{"compound": "TaNb3Co8", "space_group": "R3m", "system": "+3% biaxial strain in the (0001) plane", "method": "DFT (PBEsol)", "calculated energy gap [eV]": 0.00}
{"compound": "InGaZnO₄", "space_group": "R3m", "method": "PBE+U", "calculated energy gap [eV]": 1.66, "measured": "InGaZnO4 (R-3m): band gap 3.27 eV (powder, optical gap)"}